formula & space group & functional & volume [Å³/atom] & experiment \\
\hline
tetragonal copper gallium selenide & P4$_2$/m & r2SCAN & 27.5 & CuGaSe2 (I-42d): volume 21.76 Å³/atom (293 K, diffraction) \\
rhombohedral Cs$_3$AuSeS & R3c & PET-OMAD-S (machine-learned potential) & 40.7 & - \\
cubic LiYAuIn & F$\bar{4}$3m & MS-B86bl & 19.9 & - \\
Ga5P2AsBi2 & C2 & r2SCAN & 24.8 & - \\